Calculated properties

Task: estimate the PBE0 result for tetragonal manganese dicyanamide (MnC₄N₆) [P4₂/mnm] (remark: not the ground state).
Answer: calculated width of the largest electronic gap close to E_F 5.578 eV, calculated gap between the highest occupied and lowest unoccupied levels 5.578 eV and largest on-site spin moment 4.440 μB
When MnC4N6 (Pnnm) is measured, the ordered moment is 4.61 μB (for Mn, neutron powder diffraction).

Task: estimate the r²SCAN0 result for trigonal Cd1 Hg1 Te2 [P3m1].
Answer: calculated width of the largest electronic gap close to E_F 1.374 eV and calculated gap between the highest occupied and lowest unoccupied levels 1.374 eV

Q: What does r²SCAN-L give for Cl_Se⁰ in monoclinic C3 Cl4 Se2 [P2₁/m] (36-atom cell)?
A: The calculated width of the largest electronic gap close to E_F is 1.268 eV and the calculated gap between the highest occupied and lowest unoccupied levels is 0.373 eV.

Q: What does RS-DDH give for wurtzite-stannite Cu2ZnGeS4 [Pmn21]?
A: The calculated width of the largest electronic gap close to E_F is 1.655 eV and the calculated gap between the highest occupied and lowest unoccupied levels is 1.655 eV.
Measurements on it find a band gap of 2.1 eV (orthorhombic).

Task: estimate the PBEsol+D3(BJ) result for a neutral S vacancy (site 5 of 5) in MgZn5S5Se [Pm] (24-atom cell).
Answer: calculated width of the largest electronic gap close to E_F 1.620 eV and calculated gap between the highest occupied and lowest unoccupied levels 1.620 eV

Task: estimate the HSE06 result for Br substituting for Cl (site 2 of 3) in Hg3HfS2Cl6 [P21/c] (1 in 24).
Answer: calculated width of the largest electronic gap close to E_F 4.073 eV and calculated gap between the highest occupied and lowest unoccupied levels 4.073 eV

Task: estimate the HISS result for V_La⁰ in monoclinic lanthanum scandate (LaScO₃) [P2₁/m] (30-atom cell) (remark: doubtful).
Answer: calculated width of the largest electronic gap close to E_F 2.902 eV
As measured, undoped LaScO3 (Pnma) has a band gap of 6.0 eV (onset of optical conductivity).

Task: estimate the HSE06 result for Ra2YOsO6 [I4/mmm] (remark: not the ground state).
Answer: calculated width of the largest electronic gap close to E_F 1.816 eV, calculated gap between the highest occupied and lowest unoccupied levels 1.816 eV and largest on-site spin moment 2.180 μB

Task: estimate the DD-RSH-CAM result for C_S (site 4 of 5) in monoclinic zinc sulfide (ZnS) [Cm] (1 in 20).
Answer: calculated width of the largest electronic gap close to E_F 2.136 eV, calculated gap between the highest occupied and lowest unoccupied levels 0.000 eV, total spin moment m_s of the cell 2 μB and largest on-site spin moment 0.722 μB
Measurements on undoped ZnS (zincblende, F-43m) find a band gap of 3.8 eV (direct).

Task: estimate the mBEEF result for Mo_Mg in anti-bixbyite magnesium nitride (1 in 24).
Answer: calculated width of the largest electronic gap close to E_F 1.058 eV and calculated gap between the highest occupied and lowest unoccupied levels 0.197 eV
When undoped Mg3N2 (anti-bixbyite, Ia-3) is measured, the band gap is 2.8 eV.

Q: What does WC give for Zn_Cr in cubic Ca1 Cr1 H6 Na1 [F4̄3m] (1 in 4)?
A: The calculated width of the largest electronic gap close to E_F is 0.779 eV and the calculated gap between the highest occupied and lowest unoccupied levels is 0.000 eV.

Q: What does HSE06 give for Al_In⁰ (site 1 of 2) in monoclinic Al1 As5 In4 [Cm] (30-atom cell)?
A: The calculated width of the largest electronic gap close to E_F is 0.877 eV and the calculated gap between the highest occupied and lowest unoccupied levels is 0.877 eV.

Q: What does PBEsol give for Hg_Cd (site 3 of 4) in monoclinic Cd1 Te2 Zn1 [Cm] (12.5% Hg)?
A: The calculated width of the largest electronic gap close to E_F is 0.749 eV and the calculated gap between the highest occupied and lowest unoccupied levels is 0.749 eV.

Q: What does HSE06 give for MgBiO3 [R-3]?
A: The calculated width of the largest electronic gap close to E_F is 1.796 eV and the calculated gap between the highest occupied and lowest unoccupied levels is 1.796 eV.

Q: What does HSE06 give for V_Bi⁰ (4-fold site) in tetragonal Bi3 Cs1 Mg4 [P4/mmm] (32-atom cell)?
A: The calculated width of the largest electronic gap close to E_F is 0.617 eV, the calculated gap between the highest occupied and lowest unoccupied levels is 0.000 eV, the total spin moment m_s of the cell is 1 μB and the largest on-site spin moment is 0.047 μB.

Q: What does BLYP give for PbFCl-type zirconium oxysulfide?
A: The calculated width of the largest electronic gap close to E_F is 0.938 eV and the calculated gap between the highest occupied and lowest unoccupied levels is 0.938 eV.

Task: estimate the HSE06 result for tetragonal Ca1 O2 Sr1 [P4/mmm].
Answer: calculated width of the largest electronic gap close to E_F 4.938 eV and calculated gap between the highest occupied and lowest unoccupied levels 4.938 eV

Task: estimate the rSCAN result for triclinic H₆CdI₂C₂N₂O₂ [P1̄].
Answer: calculated width of the largest electronic gap close to E_F 3.380 eV and calculated gap between the highest occupied and lowest unoccupied levels 3.380 eV

Task: estimate the TPSSh result for orthorhombic Hf1 P2 S6 [Fdd2].
Answer: calculated width of the largest electronic gap close to E_F 3.142 eV and calculated gap between the highest occupied and lowest unoccupied levels 3.142 eV

Task: estimate the LAK result for Ir_In in chalcopyrite silver indium selenide (1 in 10).
Answer: calculated width of the largest electronic gap close to E_F 0.547 eV and calculated gap between the highest occupied and lowest unoccupied levels 0.000 eV
In experiments on undoped AgInSe2 (chalcopyrite, I-42d), the band gap is 1.24 eV.

Q: What does DD-PBE0 give for trigonal Cd1 Hg3 S6 Zn2 [P3m1]?
A: The calculated width of the largest electronic gap close to E_F is 1.150 eV and the calculated gap between the highest occupied and lowest unoccupied levels is 1.150 eV.

Q: What does r²SCAN0 give for Ir substituting for Nb in ilmenite-type LiNbO3 [R-3] (1 in 8) (remark: doubtful)?
A: The calculated width of the largest electronic gap close to E_F is 2.709 eV.
In the lab, undoped LiNbO3 (R3c) shows an optical gap of 3.81 eV (powder, direct allowed Tauc fit, UV-Visible Tauc plot).

Task: estimate the revTPSS result for monoclinic Hg1 I1 Sb1 Te1 [Cm].
Answer: calculated width of the largest electronic gap close to E_F 0.792 eV and calculated gap between the highest occupied and lowest unoccupied levels 0.792 eV

Q: What does PBEsol give for Mn_Zr (8-fold site) in tetragonal Ge1 O8 Zr3 [I4̄2m] (1 in 6)?
A: The calculated width of the largest electronic gap close to E_F is 1.145 eV and the calculated gap between the highest occupied and lowest unoccupied levels is 0.684 eV.